Computed values

| Crystal | Space group | Functional | Result | lab value |
|---|---|---|---|---|
| ZrTaNi6 | No. 187 | r²SCAN | mass density 10.48 g/cm³; energy relative to competing phases 11 meV/atom; crystal binding energy relative to isolated atoms 5.58 eV per atom; DOS at the Fermi level 0.42 per eV per atom | - |
| Li2HgAl | P4/mmm | r²SCAN, from the optical spectrum | plasma frequency ω_p of the free electrons 8.05 eV | - |
| Ca2PdH4 | No. 139 | r²SCAN | mass density 3.67 g/cm³; crystal binding energy relative to isolated atoms 3.13 eV per atom; DOS at the Fermi level 0.134 per eV per atom | - |
| BiSeI | No. 12 | HSE06 | theoretical energy band gap 1.87 eV | BiSeI (Pnma): band gap = 1.31 eV (single crystal, optical measurement) |
| TlAg3TiSe4 | P-43m | r²SCAN | peak thermoelectric power factor (PF) for electrons along the most favorable axis at 600 K with a constant relaxation time of 10 fs 25.7 μW/(cm K²); best-axis power factor S²σ at optimal hole doping at 600 K for a relaxation time of 10 fs 41.0 μW/(cm K²); electron transport effective mass at 600 K and a carrier density of 10²¹ cm⁻³ 1.74 m_e; hole conductivity effective mass at p = 10²¹ cm⁻³ and 600 K 0.97 m_e; electron complexity factor at 600 K and n = 10²¹ cm⁻³ 1.4; N_v*K* at 600 K for a hole density of 10²¹ cm⁻³ 3.1 | - |
| AcCrS3 | No. 167 | r²SCAN+rVV10 | E_form -1.79 eV per atom | - |
| GeS2 | No. 137 | r²SCAN+rVV10 | atomic volume 22.2 A^3/atom | GeS2 (I-42d): volume = 22.88 Å³/atom (diffraction) |
| Sc3MgZr4Pt8 | No. 221 | PBEsol | theoretical energy band gap 0.00 eV | - |
| Ba2OTe | No. 129 | r²SCAN | static dielectric constant 15.9 | - |
| Mg3Ag12Cd3Al2 | No. 166 | r²SCAN | avg. imaginary dielectric constant from band-to-band transitions (800–2500 nm) 16.4; average 700–1350 nm optical absorption per particle volume for a small spherical nanoparticle in water 1.2 μm² per μm³; average 400–700 nm optical absorption per particle volume for a small spherical nanoparticle in water 20.4 μm² per μm³ | - |
| RbFeZnAs2 | I-4m2 | r²SCAN | largest principal effective mass of holes 0.62 m_e; energy separation between the highest and second-highest valence bands at the VBM k-point 0.95 eV; minimum interband spacing to the next-higher band over near-edge electron states 0.17 eV; minimum splitting between the top two valence bands near the VBM 0.84 eV | - |
| Nb2CSe2 | No. 166 | r²SCAN+rVV10 | total magnetic moment per atom 0.00 μ_B/atom | - |